Calculated properties

- epsilon-Cu15Si4: r2SCAN E_f -0.08 eV/atom
- sodium mercury phosphide (Na4HgP2) (R-3m, #166): HSE06+D3 theoretical energy gap 1.55 eV
- NbWO2Cl4 (Cm): r2SCAN ΔR between polarizations at 633 nm 12 points
- potassium magnesium telluride (K2MgTe2) (Ibam, #72): HSE06 theoretical lowest direct bandgap 3.41 eV, theoretical E_gap with SO coupling 3.16 eV
- Co-Pt compound Co5Pt (Cmmm, #65), double counting: fixed, bands: r2scan, kelvin: 600: r²SCAN+DMFT at 600 K with a fixed double counting, paramagnetic, with an assumed rate for phonons ρ(T = 600 K) calculated within DMFT 23 μΩ cm
- β-Ga2O3(100) surface (C2/m, #12): r2SCAN surface energy γ 0.67 J/m²
- Al5AsGaInSb6 (P1, #1): r2SCAN E_f -0.30 eV/atom
- indium aluminum nitride (InAlN2) (P-4m2, #115): DD-r²SCANH with spin-orbit coupling theoretical energy gap 2.68 eV; vs experiment: Al0.5In0.5N (alloy, wurtzite, P63mc): optical gap = 2.56 eV (film, sputtered on sapphire, degenerate n-type 10^20-10^21 cm-3, Burstein-Moss shifted)
- strontium mercury manganese oxide (Sr4HgMn2O9) (P321, #150), (10-11)-oriented surface: r²SCAN+U surface energy γ 1.00 J/m²
- AgCuHgI6Zn (C2, #5): r²SCAN+rVV10 E_f -0.37 eV/atom
- MoN6Si2Ti2 (P-3m1, #164): r2SCAN magnetization M 0.00 μB/atom
- zinc tungsten sulfide (Zn3WS4) (P-43m, #215): r2SCAN shear modulus G 30 GPa, Young's modulus (Y) 80 GPa
- lithium copper antimonide (LiCuSb) (F-43m, #216): PBEsol 300 K nanowire resistivity for a square cross section 8 nm on a side 18.9 μΩ cm
- nickel titanium oxide (Ni5Ti3O12) (R-3, #148): r²SCAN+U (remark: the magnetic order is undecided) magnetization M 0.20 μB/atom
- alpha-SSn, temperature: 300: r²SCAN+rVV10 max. principal κL (300 K, BTE, r2SCAN) 4.18 W/(m·K), isotope-pure κph at T = 300 K, averaged over directions (BTE, r2SCAN) 2.51 W/(m·K), four-phonon contribution to the total scattering rate of heat-carrying phonons at 300 K (BTE, r2SCAN) 10.5 %, mean free path above which phonons carry half of the heat at 300 K (Boltzmann transport, r²SCAN) 12.7 nm, κph,a (300 K, r2SCAN BTE) 1.43 W/(m·K), BTE-calculated b-direction phonon thermal conductivity κph at 300 K in r2SCAN 4.18 W/(m·K); vs experiment: thermal conductivity = 1.23 W/(m K) (polycrystal, 295 K, less the electrons' part, laser flash)
- zinc-blende InSb: HSE06 with spin-orbit coupling difference between the direct and fundamental band gaps (HSE06+SOC) 0.00 eV, HSE06 energy gap without minus with spin-orbit interaction 0.27 eV
- GdH2O2Y (P-4m2, #115): r2SCAN shear modulus G 77 GPa, Young's modulus (Y) 193 GPa
- Hf4N15Sc8ZnZr2 (I4/m, #87): r2SCAN E_f -1.99 eV/atom
- Li3PS4 (I-42m, #121): r2SCAN B0 35 GPa
- lead tin oxide (PbSn2O6) (P21/c, #14), carriers: electrons, level: amset-hse06, length: 40, thickness: 5, oxide: 1.5, gates: 1, supply: 1, off: -10: DEVSIM, from AMSET on HSE06's bands on-state drain current per unit width of the n-channel device 875 μA/μm
- BiCoTeO6 (P-31c): Boltzmann equation in r²SCAN+U off-diagonal share of the phonon thermal conductivity at 300 K in an r2SCAN+U BTE calculation 3.91 %, r2SCAN+U Boltzmann-transport phonon thermal conductivity anisotropy factor (highest/lowest direction) at T = 300 K 1.49, lowest directional κL at 300 K (r2SCAN+U, phonon BTE) 6.11 W/(m·K), mean phonon Γ/ω at 300 K (r2SCAN+U BTE) 0.85 %, r2SCAN+U direction-averaged lattice thermal conductivity κL at 300 K 8.10 W/(m·K)
- Li-La-Mg compound LiLa2Mg3 (R-3m, #166), (02-21)-oriented surface: r2SCAN surface energy γ 0.79 J/m²
- tetragonal O3SnTi: HSE06 with spin-orbit coupling where it matters, averaged at 300 K avg. mh* at the HSE06 level 0.54 m0
- Co-Ni-Cu compound CoNi2Cu (P4/mmm, #123): r2SCAN theoretical energy gap 0.00 eV
- thallium silver sulfide (TlAgS2) (I-42d, #122), temperature: 300: Boltzmann equation in PET-MAD, on a structure that the potential relaxed and DFT didn't MLIP-BTE ⟨κ_lat⟩ at 300 K 1.28 W/(m·K), largest principal value of the lattice thermal conductivity tensor at 300 K (machine learning interatomic potential, phonon BTE) 1.44 W/(m·K), phonon thermal conductivity κph in the direction where it is lowest, from the Boltzmann equation with an ML potential at 300 K 1.21 W/(m·K), κL anisotropy (max/min) at 300 K from the phonon BTE with an ML potential 1.19, directionally averaged lattice thermal conductivity κL of the isotopically pure crystal at 300 K from the phonon BTE with an ML potential 1.29 W/(m·K), MLIP-predicted mean relative line width of the phonon modes at 300 K from the Peierls-Boltzmann equation 3.60 %
- LiIn4P3Te2 (I-4m2), (001) surface: r²SCAN+rVV10 (remark: may be polar) surface energy γ 0.85 J/m²
- AsSbSiZn(22-3) surface (Cc, #9): r2SCAN (remark: may be polar) surface energy γ 0.71 J/m²
- hafnium titanium oxide (Hf3Ti7O20) (P2/c, #13): HSE06 theoretical energy gap 4.42 eV
- TiGeWO6 (P1): r²SCANh electronic contribution to the dielectric constant 5.93, lowest optical phonon frequency at Γ 83 cm-1, highest zone-centre vibrational frequency including the LO shift 973 cm-1
- MgAl3NOF12 (Cm): HSE06 theoretical energy gap 4.45 eV
- Cs3GaO3 (P21/c), (10-1) surface: r2SCAN surface energy γ 0.32 J/m²
- lithium bismuth iodide (LiBiI4) (P2/m, #10): r²SCAN, of the electrons alone, at long wavelengths birefringence magnitude 0.356, optical index n 2.300